We ran DFT-PBE on scandium oxide (Sc₂O₃) (Fdd2) (keeping the Au₂O₃ lattice) and found that its calculated minimum direct energy gap is 3.858 eV. As measured, unstrained Sc2O3 (Ia-3) has a band gap of 6.3 eV.